Computed values

In experiments on C24H16 (P21), the optical gap is 2.21 eV (film, UV-vis absorption onset).
Q: What does HISS give for C24H16 [P21] (external pressure of 2 GPa)?
A: The calculated bandgap is 1.4 eV.

In experiments on unstrained In2S3 (I41/amd), the band gap is 2.1 eV.
Q: What does HSE06 give for corundum-type In2S3 (uniaxial strain ∥ [11-20]: +1%)?
A: The calculated bandgap is 1.4 eV.

Task: estimate the HSE06 result for In3Ga4Sb3As4 [R3m] (-1% biaxial strain in the (10-10) plane).
Answer: calculated bandgap 0.0 eV

Task: estimate the revPBE0 result for the cesium potassium phosphide CsK5P2 [P3m1].
Answer: calculated bandgap 1.5 eV

Task: estimate the HSE06+D3 result for C16H28N2S2Zn [C2].
Answer: calculated bandgap 3.1 eV

In experiments on unstrained SnGa4S7 (Pc), the band gap is 3.1 eV.
Q: What does HSE06 give for the tin gallium sulfide SnGa4S7 [Pc] (-1% biaxial strain parallel to (001))?
A: The calculated bandgap is 3.4 eV.

Task: estimate the M06-SX result for GeSi3C3Sn [P3m1] (-3% strain along [0001], no Poisson relaxation).
Answer: calculated bandgap 0.0 eV

Q: What does HSE06 give for W3Co2Al3 [P-62m] (-1.2% biaxial strain in the (11-20) plane)?
A: The calculated bandgap is 0.0 eV.

Q: What does PBEsol+DMFT give for VSi2C3 [Cmc21] (Cmc21 configuration, 56% heteroatomic pairs)?
A: The calculated bandgap is 0.0 eV.

Q: What does HSE06 give for the calcium tin chloride CaSnCl4 [C2/m]?
A: The calculated bandgap is 3.8 eV.

Q: What does LDA give for the nickel tungsten selenide NiWSe4 [P2/c] (uniaxial strain ∥ [100]: -0.75%)?
A: The calculated bandgap is 0.0 eV.

Q: What does PBEsol+SOC give for RuAgCu2 [P2/m] (on the lattice of NiAgCu2)?
A: The calculated bandgap is 0.0 eV.

Q: What does optB86b-vdW give for Hf2Br5Cl [Amm2]?
A: The calculated bandgap is 0.0 eV.

Q: What does HSE06 give for TiPt6Ge6 [P6/mmm]?
A: The calculated bandgap is 0.0 eV.

Q: What does HSE06 give for Ag2CdSiSe3Te [Cm] (at 0.5 GPa)?
A: The calculated bandgap is 1.2 eV.

Experiment gives WRh (phase not stated) a band gap of 0 eV (a metal, no gap).
Q: What does HSE06 give for the W-Rh compound WRh [Pmma]?
A: The calculated bandgap is 0.0 eV.

Q: What does GW (G0W0 from r2SCAN) give for the lithium sodium bismuth selenide LiNaBi2Se4 [P2/m]?
A: The calculated bandgap is 1.8 eV.

Task: estimate the PBEsol result for VInSbF6 [P3] (parallel spins).
Answer: calculated bandgap 0.7 eV

Q: What does revPBE0 give for the strontium lead telluride SrPb5Te6 [C2/m] (+3% biaxial strain parallel to (001))?
A: The calculated bandgap is 2.0 eV.

Q: What does mBEEF give for the scandium cobalt silicide Sc5Co4Si [P4/mmm]?
A: The calculated bandgap is 0.0 eV.

Measurements on BaZrN2 (P4/nmm) find a band gap of 1.97 eV (polycrystal, optical absorption edge).
Q: What does r2SCAN+rVV10 give for BaZrN2 [P4/nmm]?
A: The calculated bandgap is 1.4 eV.

Q: What does PBEsol give for Ti2Nb2Cr6CoNi [P2/m]?
A: The calculated bandgap is 0.0 eV.

Q: What does HSE06 give for RbPH [P1]?
A: The calculated bandgap is 2.7 eV.

Task: estimate the PBEsol+U+SOC result for Rb2MoOCl5 [I4mm].
Answer: calculated bandgap 2.5 eV